C4H3Cl2NS (P21/c): theory against experiment

Volume: calculated: r²SCAN+D3(BJ) 14.26 Å³/atom; HSE06+D3(BJ) 14.48 Å³/atom; LDA 12.94 Å³/atom; PET-OMAD-S+D3(BJ) (machine-learned potential) 13.52 Å³/atom; rVV10 14.05 Å³/atom; r²SCAN+rVV10 14.02 Å³/atom | experiment: 15.05 Å³/atom (293 K, diffraction)